Calculated properties

Q: What does DFT (PBEsol) give for In₄P₃Bi (space group Amm2, orthorhombic)?
A: The average volume per atom is 28.2 Å³/atom.

Task: estimate the hybrid DFT (HSE06) result for Sc₂YAl₂N₅ (space group R3m, rhombohedral) (+3% biaxial strain in the (0001) plane).
Answer: average volume per atom 11.2 Å³/atom

Q: What does HISS give for La₅In (space group P4/mmm, tetragonal)?
A: The average volume per atom is 37.3 Å³/atom.

Q: What does vdW-DF3-opt1 give for Cs₂HfCl₄Br₂ (space group C2/m, monoclinic)?
A: The average volume per atom is 30.6 Å³/atom.

Q: What does SevenNet-l3i5 (machine-learned potential) give for Zn₅Cu₄ (space group I4/mmm, tetragonal) (remark: doubtful: it relaxed to a cell whose proportions differ from the given one's by over 8%)?
A: The average volume per atom is 13.2 Å³/atom.

Task: estimate the r²SCAN-L result for CsNbCl₆ (space group R3̄, rhombohedral) (at 8 GPa).
Answer: average volume per atom 22.4 Å³/atom

Q: What does DFT (PBEsol) give for Sr2ScO3Cl (space group P4/nmm)?
A: The average volume per atom is 16.4 Å³/atom.

Q: What does hybrid DFT (HSE06) give for Ti₂W₃ (space group R3̄m, rhombohedral) (+1% biaxial strain in the (0001) plane)?
A: The average volume per atom is 16.0 Å³/atom.

Q: What does DFT (r2SCAN) give for Fe₂CrCSn (space group P4/mmm, tetragonal)?
A: The average volume per atom is 12.4 Å³/atom.

Task: estimate the DFT (r2SCAN) result for AgGa₂AsS₂ (space group I4̄m2, tetragonal).
Answer: average volume per atom 22.1 Å³/atom

Task: estimate the BEEF-vdW result for Fr₂PI₃Br₂ (space group Cm, monoclinic).
Answer: average volume per atom 50.9 Å³/atom

Q: What does SevenNet-l3i5+D3(BJ) (machine-learned potential) give for BaCaGe4O10 (space group P1)?
A: The average volume per atom is 12.3 Å³/atom.

Task: estimate the hybrid DFT (HSE06) result for WRu₂Ni (space group P4/mmm, tetragonal) (+1% uniaxial strain along [001]).
Answer: average volume per atom 13.1 Å³/atom

In experiments on unstrained AgAlO2 (P63/mmc), the volume is 11.09 Å³/atom (diffraction).
Task: estimate the OFR2 result for delafossite AgAlO2 (space group R-3m) (-0.8% biaxial strain in the (0001) plane).
Answer: average volume per atom 10.8 Å³/atom

Task: estimate the DFT-LDA result for Pb₂Zn₂S₃Se (space group R3̄m, rhombohedral).
Answer: average volume per atom 20.2 Å³/atom

In experiments on CaMnSn (P4/nmm), the volume is 25.16 Å³/atom (diffraction).
Q: What does DFT (PBEsol) give for CaMnSn (space group P4/nmm, tetragonal)?
A: The average volume per atom is 23.5 Å³/atom.

Q: What does MACE-MPA-0 (machine-learned potential) give for FeNiAl2 (space group P4/mmm)?
A: The average volume per atom is 11.8 Å³/atom.

Q: What does DFT (r2SCAN) give for BaCu (space group R-3m)?
A: The average volume per atom is 35.8 Å³/atom.

As measured, Fe (Fm-3m) has a volume of 11.58 Å³/atom (diffraction).
Task: estimate the LAK result for Fe (space group Fm3̄m, cubic) (remark: doubtful).
Answer: average volume per atom 10.4 Å³/atom

Task: estimate the DFT-LDA result for K3HF2 (space group P-3m1).
Answer: average volume per atom 18.1 Å³/atom

Task: estimate the BEEF-vdW result for SrPtPdZn (space group R3m, rhombohedral).
Answer: average volume per atom 22.7 Å³/atom

Task: estimate the EAM (force field) result for CoPtCu10 (space group C2/m) (at 3 GPa).
Answer: average volume per atom 11.4 Å³/atom

Q: What does SCAN+rVV10 give for MgRh₅ (space group R32, rhombohedral) (at 3 GPa)?
A: The average volume per atom is 13.6 Å³/atom.

Task: estimate the rVV10 result for Hf₃S₅Te (space group P31m, trigonal).
Answer: average volume per atom 24.8 Å³/atom